{"formula": "Mg₂Zn₂SeTe₃", "sg": "Fmm2", "case": "-1.5% uniaxial strain parallel to [100]", "xc": "LDA", "atomic volume [Å³/atom]": 28.2}
{"formula": "RhAuPb₄", "sg": "I422", "xc": "PET-OMAD-S (machine-learned potential)", "atomic volume [Å³/atom]": 23.4}
{"formula": "Zn3As2", "sg": "Pn-3m", "case": "at 4 GPa", "xc": "PET-OMat-S (machine-learned potential)", "atomic volume [Å³/atom]": 19.9, "measured": "Zn3As2 (Pn-3m) at ambient pressure: volume = 19.61 Å³/atom (diffraction)"}
{"formula": "Mn₈Pd₄B", "sg": "Fd3̄m", "xc": "GGA-PBE", "atomic volume [Å³/atom]": 15.7}